First-principles data

formula	space group	case	theory	mean atomic volume [Å3/atom]	experiment
HgMgGe2As4	I-4	-	PBEsol	25	-
B2AsSb	R3m	-	SG4	16	-
Sn2Sc6C	Fm-3m	-	LAK	21	-
CuPt-ordered AlInP2	-	at 3 GPa	r2SCAN+rVV10	22	-
MoSc3	Immm	-	r²SCAN	21	-
Nb3Ta2HfC6	P4/mmm	-	r2SCAN+D3(BJ)-ATM	11	-
Al2NP	P3m1	-	vdW-DF2	16	-
HgMg3Te2Se2	Cmm2	-	MACE-MPA-0 (machine-learned potential)	32	-
Al7P2As3N2	R3m	-	r²SCAN	18	-
frankdicksonite (barium difluoride)	-	biaxially strained by +0.8% in the (110) plane	PBEsol	20	unstrained BaF2 (Fm-3m): volume 19.86 Å³/atom (diffraction)
AuCuAl2O4	P-6m2	-	LDA+U	10	-
GaAgBaGe2	I-4m2	-	r2SCAN+SOC	23	-
LaPdCuZn	R3m	-3.6% biaxial strain in the (11-20) plane	r2SCAN+D3(BJ)-ATM+SOC	19	-
MgCdZn2	I4/mmm	-	HSE12	18	-
SrCuSeF	P4/nmm	-	WC	18	volume 18.25 Å³/atom (diffraction)
PtRh2W3	P3m1	-	r²SCAN	15	-
RbCsBr2F2	I4mm	at 4 GPa	PET-MAD-S 1.6 (machine-learned potential)	25	-
W2S	P4/nmm	-	r2SCAN+rVV10	16	-
ZrHfCSb	P-6m2	-	HSE03+SOC	18	-
CaZn3SeTe3	R3m	-	PET-MAD-S 1.6+D3(BJ) (machine-learned potential)	30	-
MoW4Ta2	R-3m	-	optPBE-vdW	17	-
Rb2PoI6	I4/m	-	optB88-vdW	44	-
PbSnSi2Se6	P312	-	LDA	26	-
Hg2CdSTe2	P3m1	-	PET-OMat-S (machine-learned potential)	33	-